Computed values

Formula & Symmetry & Case & Functional & Volume [Å³/atom] & experiment \\
\hline
CdZnO$_{2}$ & P3m1 & - & LDA & 13.5 & - \\
SiGe$_{2}$N$_{4}$ & I$\bar{4}$2d & -0.5% isotropic strain within the (001) plane & PET-OMat-S (machine-learned potential) & 10.9 & - \\
TaRu & P4/mmm & optimized from a Cmmm geometry & PBEsol & 15.5 & volume = 15.96 Å³/atom (diffraction) \\
Ti2IrNiSi2 & Pmn21 & +1.5% biaxial strain in the (100) plane & PBEsol & 13.8 & - \\
Cd4TeSSe2 & #156 & biaxially strained by -3% in the (0001) plane & PBEsol & 27.6 & - \\
Mo$_{10}$Ge$_{3}$Si$_{3}$ & Fmm2 & - & MACE-MPA-0 (machine-learned potential) & 14.6 & - \\
RuAs$_{4}$ & P$\bar{1}$ & - & PBEsol & 18.7 & - \\
Cu$_{4}$Al$_{3}$ & C2/m & -1% isotropic strain within the (001) plane & PET-OMat-S (machine-learned potential) & 13.1 & - \\